We ran PBE on the (11-20) surface of SrHfCO (R3m) (6.9 Å slab) and found that its CBM depth below vacuum is 2.05 eV.

When the (11-20) surface of Pb4SnSe4Te (R3m) (6.5 Å slab) is calculated with PW91, the CBM depth below vacuum is 4.02 eV.

When the (11-20) surface of PbCdTe2 (R-3m) (4.4 Å slab) is calculated with PBE, the CBM depth below vacuum is 3.85 eV.

When a sheet of Ga2TeSe is calculated with r2SCAN+rVV10 (remark: doubtful), the CBM depth below vacuum is 3.71 eV.

We ran r2SCAN+rVV10 on a sheet of SnBiSbTe4 (R3m) (N = 2 layers) (remark: doubtful) and found that its CBM depth below vacuum is 4.39 eV.

We ran PBE+D3(BJ) on a sheet of ordered Sn0.5Ge0.5S2 and found that its CBM depth below vacuum is 5.71 eV.

When the (11-20) surface of ordered InAs0.4Sb0.6 (R3m) (9.0 Å slab) is calculated with HSE06, the CBM depth below vacuum is 3.74 eV.

We ran HSE06@PBE on the (100) surface of GeSiO4 (Cmmm) (6.1 Å film) and found that its CBM depth below vacuum is 4.47 eV.

We ran PBE+D3 on a sheet of BiSbSe2Te (R3m) (N = 3 layers) and found that its CBM depth below vacuum is 4.77 eV.

When a (110) film of HgTe (around 7 angstroms thick, outermost tellurium swapped out for sulfur) is calculated with HSE06@PBE, the CBM depth below vacuum is 5.25 eV.

When the (11-20) surface of ordered Ba0.5Ca0.5F2 (R-3m) (8.3 Å slab) is calculated with PW91, the CBM depth below vacuum is 1.01 eV.

When the (110) surface of γ-CuI (F-43m) (8.4 Å slab) is calculated with HSE06+D3(BJ), the CBM depth below vacuum is 2.48 eV. As measured, CuI (F-43m) has an electron affinity of 3 eV.

We ran r2SCAN+rVV10 on a sheet of Ge2SbBiSe5 (P3m1) (1 layer) (remark: doubtful) and found that its CBM depth below vacuum is 4.65 eV.

When the (001) surface of monoclinic ZrO2 (5.2 Å slab) is calculated with HSE06@PBE, the CBM depth below vacuum is 2.46 eV. Experimentally, ZrO2 (phase not stated) has an electron affinity of 2.5 eV.

We ran HSE06@PBE on a sheet of Pt4S4TeSe3 (remark: doubtful) and found that its CBM depth below vacuum is 4.73 eV.

When the (010) surface of CsBaI3 (Pnma) (7.9 Å slab) is calculated with PBEsol, the CBM depth below vacuum is 2.02 eV.

We ran HSE06@PBE on a sheet of Sb2SeTe2 (R3m) (3 layers) (remark: doubtful) and found that its CBM depth below vacuum is 3.96 eV.

We ran PBEsol on the (11-20) surface of ordered PbS0.2Se0.4Te0.4 (R3m) (8.8 Å slab) and found that its CBM depth below vacuum is 3.79 eV.

We ran PBE+D3(BJ) on a sheet of tetradymite-type Bi2Te2Se (N = 2 layers) and found that its CBM depth below vacuum is 4.59 eV.

We ran LAK on the (010) surface of TiO2 (Pnma) (9.4 Å slab) and found that its CBM depth below vacuum is 4.26 eV. As measured, TiO2 (rutile, P42/mnm) has an electron affinity of 4 eV (single crystal, vacuum-reduced n-type, derived using Au work function 4.9 eV, Au Schottky barrier height).

When the (010) surface of GeSi2 (Imma) (17.5-Å-thick slab passivated with hydrogen) is calculated with HSE06@PBE, the CBM depth below vacuum is 3.45 eV.

When a sheet of PtPdSe2S2 (Pc) (N = 2 layers) is calculated with LDA, the CBM depth below vacuum is 4.74 eV.

We ran PBEsol on a P-on-S substitution (P_S) in a sheet of InS (5.56% P substitution) and found that its CBM depth below vacuum is 5.78 eV.

When the (110) surface of cubic AlN (F-43m) (18.5 Å slab) is calculated with PBE+D3(BJ), the CBM depth below vacuum is 2.71 eV. Experiment gives AlN (phase not stated) an electron affinity of 1.9 eV (clean surface, approximate).

We ran HSE06@PBE on the (11-20) surface of ordered Zn0.5Cd0.5Se (R3m) (4.1 Å slab) and found that its CBM depth below vacuum is 3.39 eV.

When the (010) surface of GeSi2N4 (P2_1/m) (4.4 Å slab) is calculated with HSE06@PBE, the CBM depth below vacuum is 4.94 eV.

We ran r²SCAN on a sheet of Bi2Te2S (R-3m) (N = 2 layers) and found that its CBM depth below vacuum is 4.47 eV.

When the (110) surface of chalcopyrite CuGaSe2 (I-42d) (8.0 Å slab) is calculated with PBE+U, the CBM depth below vacuum is 4.20 eV. In experiments on CuGaSe2 (I-42d), the electron affinity is 4 eV.

When a sheet of WS2 (P6_3/mmc) (1 layer thick) is calculated with PBE+D3(BJ), the CBM depth below vacuum is 3.77 eV. In experiments on WS2 (R3m), the electron affinity is 3.62 eV (film, 1 layer, inverse photoemission with UPS).

We ran PBEsol on a sheet of PbSnSe2 (remark: doubtful) and found that its CBM depth below vacuum is 3.10 eV.

When a sheet of Ga2SeS is calculated with HSE06+D3(BJ) (remark: doubtful), the CBM depth below vacuum is 3.31 eV.

When a sheet of BiSbSeTe2 (Pm) (N = 2 layers) is calculated with LDA (remark: doubtful), the CBM depth below vacuum is 4.72 eV.